Formula; Symmetry; Theory; Remark; Relative change in magnetic moment per unit volumetric strain, (dM/M)/(dV/V); B [GPa]; lab value
CaFe3Si2; P63/mmc; r²SCAN; -; 0.81; 90.9; -
FeCo3N; Pm-3m; r²SCAN; -; 0.43; 232; -
Hf4Mn2In5; P2/m; r²SCAN; -; 1.32; 90.8; -
NiSbF; Pmmn; r²SCAN; -; 7.59; 101; -
Sc5Sb3S; P63/mcm; r²SCAN; -; 0.92; 84.1; -
Mn2CoSn; Imm2; r²SCAN; -; 0.61; 101; -
FeCoPd4; C2/m; r²SCAN; -; 0.08; 179; -
Ca4AlN; Cmcm; r2SCAN+rVV10; -; 0.22; 36.9; -
TiAu2Zn; P4/mmm; r²SCAN; -; 0.86; 141; -
Y5PtSb2; Pnma; r2SCAN+rVV10; -; 1.56; 67.9; -
Ni5Pd; Pmmn; r²SCAN; -; 0.63; 208; -
YFe2GeC; Cmcm; r²SCAN; -; 1.24; 135; -
MnFeP2; Pmc21; r²SCAN; -; 2.28; 145; -
CrCoPt6; P4/mmm; r²SCAN; -; 0.47; 236; -
TiNiGa; P63/mmc; r²SCAN; -; 1.86; 150; -
Mn2HfTaO8; Cmmm; r2SCAN+U; -; 0.60; 200; -
Sc2MgN; Cmcm; r²SCAN; -; 4.53; 77.1; -
CaLaFe2O6; Pmn21; r2SCAN+U; -; 0.04; 176; -
TaV5Mn6; Cmmm; r²SCAN; -; 2.19; 95.8; -
CaMn2Al10; Cmcm; r²SCAN; -; 1.82; 81.3; -
L12 Fe3Al; Pm-3m; r²SCAN; -; 0.56; 171; Fe3Al (Fm-3m): bulk modulus = 147 GPa (sound velocities)
FePd; P4/nmm; r²SCAN; -; 0.36; 170; -
CrNi6Rh; Fmmm; r²SCAN; -; 1.63; 198; -
DyCr2Ge2; I4/mmm; r²SCAN; 4f moments left out; 0.82; 94.6; -